DFT results

compound & space group & case & theory & remark & result & experiment \\
\hline
barium calcium carbonate (BaCa(CO₃)₂) & P2₁/m & - & derived from HSE06, and from the study of self-trapping (r2SCAN+rVV10, with the carrier's self-interaction removed), with any spin-orbit correction & - & theoretical separation of the self-trapped hole level from the CBM (any SOC correction included in the gap) 4.68 eV & - \\
ordered Mg₀.₅Hg₀.₅Se & I4̄2d & - & the study of doping limits (r2SCAN+rVV10, against HSE06's band edges) & - & EF − EV at the p-type doping limit 0.29 eV; n-type doping limit below the conduction band minimum -0.203 eV & - \\
MgDy₂Si₂(3 1 0) & P4/mbm & - & r²SCAN & - & workfunction 3.64 eV & - \\
MnCoCa₃O₆ & R3̄c & - & r²SCAN & - & net spin moment 0.00 μB/atom & - \\
Co₅Ti₄Mg(0 0 1) & P4/mmm & - & r²SCAN & - & E_ads of OH (r2SCAN) -1.33 eV; energy of chlorine adsorption with the regularized-restored SCAN (r²SCAN) functional -2.00 eV; difference in adsorption energy (Cl minus OH) at the r2SCAN level -0.669 eV & - \\
YKSiS₄(0 1 2) & P2₁ & - & r²SCAN & - & surface formation energy 0.29 J/m² & - \\
ordered Sn₀.₅Ge₀.₂₅Si₀.₂₅ & I4̄2d & Ni_Sn defect & the study of a defect (r2SCAN, against HSE06's band edges) & - & defect formation energy (DFE) with EF at the center of the band gap, under defect-favoring growth conditions 2.10 eV & - \\
TlAcO3 & P21/m & - & r²SCAN & - & theoretical smallest direct gap 1.85 eV & - \\
Ti2Ta4Nb5 & P-1 & - & r²SCAN & - & net spin moment 0.00 μB/atom & - \\
GaZr₃C & Cmcm & - & r²SCAN & - & modulus of rigidity 95 GPa; E 232 GPa & - \\
TaCuO₃ & C2/m & - & TASK & - & theoretical energy difference ΔEg between the smallest direct and fundamental band gaps in TASK 0.04 eV & - \\
MgNaSb & P4/nmm & neutral V_Mg defect & r2SCAN+rVV10 & - & net magnetic moment of the vacancy supercell relative to the pristine supercell 0.75 μ_B & - \\
L11 PtPd & R3̄m & Hᵢ defect & r²SCAN & - & H binding energy (one added atom) -0.13 eV; volume change on inserting one H atom 3.3 Å^3; difference in total cell magnetic moment (with minus without one interstitial H atom) -0.85 μ_B & - \\
Rb2VO3 & Cmce & element: O & r2SCAN+U & - & energy to create one oxygen vacancy on a crystal facet 5.16 eV & - \\
rhombohedral FeF3 & R-3c & - & r2SCAN+U & - & modulus of rigidity 37 GPa; E 75 GPa & - \\
TlRbS₄(1 0 1) & P4/nbm & - & r2SCAN+rVV10 & perhaps lowered by a distortion & surface formation energy 0.30 J/m² & - \\
Mn₂LiO₃ & P1 & - & r2SCAN+U & - & net spin moment 0.00 μB/atom & - \\
Al₃Ba₃N₅ & P1̄ & - & r²SCAN & - & D_calc 5.24 g/cm3; decomposition energy (negative if stable) 42 meV/atom; cohesion energy 4.89 eV/atom & - \\
Zn16Hf7OsO32 & C2/m & - & r2SCANh & the magnetic order is undecided & largest site-resolved magnetic moment 1.04 μ_B; spontaneous magnetization 0.03 T & - \\
In₄BiTe₃ & I4/mmm & - & r2SCAN+rVV10 & - & modulus of rigidity 22 GPa; E 58 GPa & - \\
CdBiO₃ & R3 & - & r²SCAN & - & net spin moment 0.00 μB/atom & - \\
Pr₃Si₂S₈I & C2/c & - & r2SCAN+rVV10 & - & volume 24.1 A^3/atom & volume 23.64 Å³/atom (diffraction) \\
MnZnCa₃O₆ & R3̄c & - & HSE & - & theoretical smallest direct gap 4.38 eV & - \\
cadmium diarsenide (CdAs₂) & P3̄m1 & - & HSE & - & theoretical bandgap 0.00 eV & CdAs2 (I4122): band gap 1.0 eV (298 K) \\